Cu2SrO2 (No. 141)
functional: DFT (PBEsol)
cell volume per atom: 14.3 A^3/atom

CdSb-type ZnSb
functional: vdW-DF2
cell volume per atom: 29.8 A^3/atom
observed: volume = 24.41 Å³/atom (diffraction)

B2 RhSc (No. 221)
functional: MS2
cell volume per atom: 16.5 A^3/atom
observed: volume = 16.45 Å³/atom (diffraction)

MgB4 (No. 62)
functional: r2SCAN+rVV10
cell volume per atom: 8.9 A^3/atom
observed: volume = 9.04 Å³/atom (diffraction)

fcc Pt
functional: r2SCAN, at 300 K with vibrations
cell volume per atom: 15.4 A^3/atom
observed: volume = 15.09 Å³/atom (diffraction)

Ga4BaSe7 (No. 7)
functional: DFT-LDA
cell volume per atom: 24.8 A^3/atom
observed: volume = 26.01 Å³/atom (93 K, diffraction)

SnTl2S3 (No. 12)
functional: r2SCAN meta-GGA
cell volume per atom: 28.2 A^3/atom
observed: volume = 27.15 Å³/atom (diffraction)

α-NbO2 (No. 88)
functional: PBE+D3
cell volume per atom: 11.8 A^3/atom
observed: volume = 11.69 Å³/atom (diffraction)

CsLu7S11 (Cmce)
functional: vdW-DF-cx
cell volume per atom: 24.6 A^3/atom
observed: volume = 25.13 Å³/atom (293 K, diffraction)

double perovskite TaYbBa2O6
functional: DFT (PBEsol)
cell volume per atom: 14.6 A^3/atom
observed: volume = 14.77 Å³/atom (diffraction)

HgBaSe2 (No. 26)
functional: DFT (PBE)
cell volume per atom: 32.4 A^3/atom
observed: volume = 30.76 Å³/atom (153 K, diffraction)

cattierite (CoS2)
functional: PBE+D3
cell volume per atom: 13.4 A^3/atom
observed: volume = 14.16 Å³/atom (295 K, diffraction)

hP12-WB2
functional: revTPSS
cell volume per atom: 9.0 A^3/atom
observed: volume = 8.91 Å³/atom (diffraction)

Th3P4-type La3S4
functional: HSE06 hybrid DFT
cell volume per atom: 23.6 A^3/atom
observed: volume = 23.76 Å³/atom (diffraction)

akimotoite (MgSiO3)
functional: r2SCAN meta-GGA
cell volume per atom: 8.8 A^3/atom
observed: volume = 8.75 Å³/atom (diffraction)

spinel Cr2CdO4
functional: rVV10
cell volume per atom: 11.8 A^3/atom
observed: volume = 11.34 Å³/atom (diffraction)

UAl3 (Pm-3m)
functional: rVV10
cell volume per atom: 19.7 A^3/atom
observed: volume = 19.23 Å³/atom (diffraction)

3R-CuLaO2
functional: r2SCAN+D4
cell volume per atom: 18.0 A^3/atom
observed: volume = 18.10 Å³/atom (diffraction)

SnSr2S3F2 (No. 62)
functional: HSE06 hybrid DFT
cell volume per atom: 21.2 A^3/atom
observed: volume = 20.79 Å³/atom (diffraction)

alpha-Sr3(PO4)2 (R-3m)
functional: MS2
cell volume per atom: 12.8 A^3/atom
observed: volume = 12.69 Å³/atom (diffraction)

cubic W2ZrO8 (No. 198)
functional: rev-vdW-DF2
cell volume per atom: 17.9 A^3/atom
observed: volume = 17.44 Å³/atom (diffraction)

WBi2O6 (No. 29)
functional: PBE+U
cell volume per atom: 14.6 A^3/atom
observed: volume = 13.53 Å³/atom (296 K, diffraction)

marcasite-type RuAs2 (Pnnm)
functional: PBE0
cell volume per atom: 16.5 A^3/atom
observed: volume = 16.61 Å³/atom (diffraction)

TaCl3 (No. 12)
functional: RPBE
cell volume per atom: 30.4 A^3/atom
observed: TaCl3 (Fd-3m): volume = 41.17 Å³/atom (diffraction)